Computed values

| Compound | Space group | System | expt. | Functional | Remark | Result |
|---|---|---|---|---|---|---|
| NbP | No. 225 | - | - | r²SCAN | doubtful: it includes the strain energy of another functional's geometry | energy relative to the Pnma structure 258.8 meV/atom |
| PbNb$_2$O$_6$ | No. 146 | +1% biaxial strain in the (0001) plane, other dimensions held | - | r²SCAN | - | calculated smallest direct gap 2.976 eV |
| Fe8Co5Ni3 | P2/m | -0.8% biaxial strain in the (001) plane | - | MACE-MPA-0 (machine-learned potential) | doubtful: it relaxed to a cell whose proportions differ from the given one's by over 8% | volume 12 Å³/atom |
| Mn$_3$Sn | No. 194 | - | ordered moment = 3 μB (hexagonal, AB-stacked breathing kagome, for Mn, neutron diffraction) | GGA-PBEsol | - | density of states within about 0.2 eV of the Fermi level 0.927 states/eV per atom; spin polarisation near the Fermi level 4.69 %; largest spin moment on one atom 1.712 μB |
| GeZrSi$_2$O$_8$ | No. 82 | - | - | GGA-PBEsol | - | mean electron mass 0.40 m_e |
| CuPt-ordered InGaSb$_2$ | No. 160 | +0.75% biaxial strain in the (0001) plane | - | GGA-PBEsol | without LO-TO splitting | top optical phonon 203 cm-1 |
| CdZnTe$_2$ | No. 8 | -1.5% biaxial strain in the (001) plane | - | bond-order (force field) | - | energy relative to the unstrained cell 2.805 meV/atom; mean in-plane stress, positive in tension -1.009 GPa |
| GaAl$_4$Sb$_5$ | No. 44 | - | - | GGA-PBEsol | - | hole mass (harmonic mean over directions) 0.144 m_e |
| Be$_2$TeS | No. 115 | - | - | PET-OMAD-S+D3(BJ) (machine-learned potential) | without LO-TO splitting | top optical phonon 595 cm-1 |
| Sb$_4$Se$_3$Te$_3$ | No. 12 | at 6 GPa | - | MACE-MPA-0+D3(BJ) (machine-learned potential) | - | volume 26 Å³/atom |
| Ba$_2$MnVO$_6$ | No. 123 | - | - | MACE-MPA-0 (machine-learned potential) | without LO-TO splitting | top optical phonon 608 cm-1 |
| Sn$_3$Ge$_3$As$_8$ | No. 146 | -2% uniaxial strain along [0001] | - | r²SCAN | - | energy relative to the unstrained cell 2.894 meV/atom; uniaxial stress, positive in tension -1.816 GPa |
| WTi$_3$Si$_4$ | No. 25 | -4.5% uniaxial strain along [001], other dimensions held | - | GGA-PBE | - | density of states within about 0.2 eV of the Fermi level 0.470 states/eV per atom; energy relative to the unstrained cell 21.59 meV/atom; uniaxial stress, positive in tension -10.18 GPa |
| Mn$_3$PdSb$_{12}$ | No. 2 | - | - | GGA-PBE | - | lattice constant a 8.131 Å; lattice constant b 8.133 Å; lattice constant c 8.135 Å |
| LuInGa2O6 | R3 | +0.8% biaxial strain in the (0001) plane | - | GGA-PBEsol | - | strain normal to the (0001) plane -0.698 % |
| KCuNbN2 | P-4m2 | -0.8% biaxial strain in the (100) plane | - | GGA-PBEsol | - | density of states within about 0.2 eV of the Fermi level 0.522 states/eV per atom; energy relative to the unstrained cell 0.865 meV/atom; mean in-plane stress, positive in tension -0.847 GPa |